Simulation summary

[LC-ωPBE] Ga2Al4As5P (P3m1): average volume per atom = 21.6 Å³/atom
[DFT-HSE06] Ga6InAs7 (#160): average volume per atom = 23.6 Å³/atom
[rMS-RPBEl] La2C2As4ClF (#6): average volume per atom = 27.0 Å³/atom
[DFT-r2SCAN] Zr4Pd5In (P4/mmm): average volume per atom = 18.5 Å³/atom
[MS1] Pd2CaGeSi (#129): average volume per atom = 18.1 Å³/atom
[MACE-MPA-0 (machine-learned potential)] praseodymium oxysulphide (#164): average volume per atom = 19.4 Å³/atom
[HSE12s] SnIr (#14): average volume per atom = 17.3 Å³/atom; vs lab value: SnIr (P63/mmc): volume = 19.05 Å³/atom (diffraction)
[PET-OMat-S (machine-learned potential)] Cu4Au3Si (#123): average volume per atom = 14.4 Å³/atom
[DFT-r2SCAN] low quartz (silicon dioxide): average volume per atom = 12.7 Å³/atom; vs lab value: volume = 12.56 Å³/atom (298 K, diffraction)
[DFT-HSE06] Hg8Mg (#139): average volume per atom = 24.3 Å³/atom
[DFT (LDA)] Rh (Fm-3m), -1.2% uniaxial strain along [111]: average volume per atom = 13.1 Å³/atom; vs lab value: unstrained Rh (Fm-3m): volume = 13.75 Å³/atom (diffraction)
[PET-OMat-S (machine-learned potential)] MgIn2Se4 (P-42m): average volume per atom = 29.6 Å³/atom
[DFT-PBEsol] Sc5GeS4 (#87): average volume per atom = 17.7 Å³/atom
[DFT (LDA)] Sn5Ge2C3 (R3m): average volume per atom = 20.4 Å³/atom
[DFT-r2SCAN] Al2CoPt2 (#139): average volume per atom = 14.3 Å³/atom
[optB88-vdW] In7P4Sb3 (#160): average volume per atom = 31.0 Å³/atom
[rev-vdW-DF2] antimony oxysulfide (#12): average volume per atom = 21.8 Å³/atom; vs lab value: Sb2OS2 (P-1): volume = 22.01 Å³/atom (diffraction)
[DFT-PBEsol] MnP-type palladium monosilicide (#62), pressure: 3 GPa: average volume per atom = 14.3 Å³/atom; vs lab value: PdSi (Pnma) at ambient pressure: volume = 14.51 Å³/atom (diffraction)
[PET-OMat-S (machine-learned potential)] CuZrP2 (P4/nmm), at 3 GPa: average volume per atom = 14.7 Å³/atom
[MACE-MPA-0 (machine-learned potential)] Pd2USi2 (#139): average volume per atom = 17.1 Å³/atom; vs lab value: volume = 17.67 Å³/atom (diffraction)
[PET-OMat-S (machine-learned potential)] CuCoY2O6 (#148): average volume per atom = 10.8 Å³/atom
[DFT-r2SCAN] Cu3Sc3SeS5 (#157): average volume per atom = 18.6 Å³/atom
[MACE-MPA-0+D3(BJ) (machine-learned potential)] ordered Hf0.25Zr0.75Se2 (#115): average volume per atom = 23.2 Å³/atom
[DFT-r2SCAN] MoTa7 (#123): average volume per atom = 17.7 Å³/atom